{"formula": "InGa3N3Sb", "sg": "P3m1", "xc": "PBEsol", "volume [Å³/atom]": 16.3}
{"formula": "Al₂Sc₂YN₅", "sg": "C2/m", "case": "+0.5% biaxial strain in the (001) plane", "xc": "r²SCAN", "volume [Å³/atom]": 11.0}
{"formula": "Hg₃MgS₄", "sg": "P4̄3m", "xc": "HISS", "volume [Å³/atom]": 24.6}
{"formula": "MgBeZn4S6", "sg": "Cm", "xc": "HSE06", "volume [Å³/atom]": 19.3}
{"formula": "HfSiGe₂O₈", "sg": "C2/m", "case": "C2/m order with 33% unlike pairs", "xc": "MACE-MPA-0 (machine-learned potential)", "volume [Å³/atom]": 10.0}
{"formula": "NbPtCu4", "sg": "F-43m", "case": "+1.2% biaxial strain in the (001) plane", "xc": "PBEsol", "volume [Å³/atom]": 12.9}
{"formula": "HfOSe", "sg": "P4/nmm", "case": "-1.5% biaxial strain in the (110) plane", "xc": "HSE06", "volume [Å³/atom]": 14.1}
{"formula": "MoCr₆Nb", "sg": "P4/mmm", "xc": "r²SCAN", "volume [Å³/atom]": 12.6}
{"formula": "HgMgCd₄Se₄Te₂", "sg": "Pmm2", "case": "at 4.5 GPa", "xc": "PBEsol", "volume [Å³/atom]": 27.6}
{"formula": "C₁₆H₁₁N₃", "sg": "P1̄", "case": "at 1 GPa", "xc": "r2SCAN+D3(BJ)", "volume [Å³/atom]": 8.9, "experiment": "C16H11N3 (P-1) at ambient pressure: volume = 9.89 Å³/atom (293 K, diffraction)"}
{"formula": "AgCaAsS₄", "sg": "C2", "xc": "PET-MAD-S 1.6 (machine-learned potential)", "volume [Å³/atom]": 26.2}
{"formula": "Cd₃BN₃", "sg": "P4/mmm", "xc": "PBEsol", "volume [Å³/atom]": 13.3}